Calculated properties

When a sheet of As2Sb2SeTe5 is calculated with HSE06@PBE (remark: doubtful), the ionisation energy is 4.8 eV.
When a magnesium dopant on a lithium site (site 1 of 2) in lithium silver fluoride (Li<sub>2</sub>AgF<sub>4</sub>) in C2/c (25% Mg-doped) is calculated with PBEsol (remark: doubtful: the average over energy may be far from the value at the Fermi level itself, and can even change the other way), the D(E) averaged from about 0.4 eV below to about 0.4 eV above E<sub>F</sub> is 0.303 states/eV per atom.
When scandium aluminum gallium oxide (Sc<sub>4</sub>AlGa<sub>3</sub>O<sub>12</sub>) in R3 is calculated with PBE (remark: doubtful), the directionally averaged hole effective mass (harmonic mean) is 1.520 m_e.
When a (100)-oriented surface of ThCr2Si2-type BaNi<sub>2</sub>As<sub>2</sub> (12.2 Å thick film) is calculated with PBEsol, the work function φ is 3.7 eV.
We ran PBEsol on a (010)-oriented surface of strontium tin sulfide (SrSnS<sub>3</sub>) in Pnma (7.7 Å thick film) and found that its ionisation energy is 5.5 eV.
When a (111)-oriented surface of δ′-LiAl<sub>3</sub> (9.3 Å thick film) is calculated with PBEsol, the γ<sub>surf</sub> is 0.9 J/m^2.
When CoPtCu in P3m1 is calculated with PBEsol, the E<sub>form</sub> is 0.0 eV/atom.
When lead tin oxide (PbSnO<sub>2</sub>) in P4mm is calculated with LDA (remark: doubtful: it includes the strain energy of another functional's geometry), the E<sub>form</sub> is -1.4 eV/atom.
We ran PBEsol on neutral interstitial oxygen in Ti<sub>4</sub>CN<sub>3</sub> in Cmmm (32-atom host supercell, chemical potentials taken from the elemental phases) and found that its energy of formation is 2.1 eV.
We ran PBEsol on a (11-20)-oriented surface of zinc germanium nitride (ZnGeN<sub>2</sub>) in R3m (4.8 Å thick film) and found that its γ<sub>surf</sub> is 1.5 J/m^2.
When a (001)-oriented surface of platinum palladium telluride (PtPdTe<sub>4</sub>) in P2<sub>1</sub>/c (13.3 Å thick film) is calculated with PBEsol, the γ<sub>surf</sub> is 0.4 J/m^2.
We ran PBEsol on potassium yttrium tetrafluoride (KYF<sub>4</sub>) in R-3m and found that its cell volume per atom is 16 Å³ per atom. Measurements on KYF4 (P32) find a volume of 16.39 Å³/atom (293 K, diffraction).